Computed values

With r2SCAN, we obtain for C15 Pt2La a ρ of 14.69 g/cm³, a mean nearest-neighbor separation of 2.924 Å, an a of 7.821 Å and a mean Pt-site bond distance (CN = 6) of 2.765 Å. As measured, it has a = 7.781 Å (diffraction).

Calculations on CsRbSn2I6 in P4/mmm, tetragonal with PBE yield a ρ of 4.056 g/cm³, a mean nearest-neighbor separation of 3.401 Å, an a of 6.293 Å, a c lattice constant of 12.58 Å and a mean I-site bond distance (CN = 2) of 3.146 Å.

With LDA, we obtain for NaTaSeS in P-6m2, hexagonal a ρ of 7.237 g/cm³, a mean nearest-neighbor separation of 2.588 Å, an a of 3.402 Å, a c lattice constant of 14.42 Å and a mean Ta-site bond distance (CN = 6) of 2.529 Å.

With PBEsol, we obtain for PbSi3C2Ge2 in P3m1, trigonal a ρ of 5.432 g/cm³, a mean nearest-neighbor separation of 2.161 Å, an a of 3.645 Å, a c lattice constant of 12.24 Å and a mean Pb-site bond distance (CN = 4) of 2.279 Å.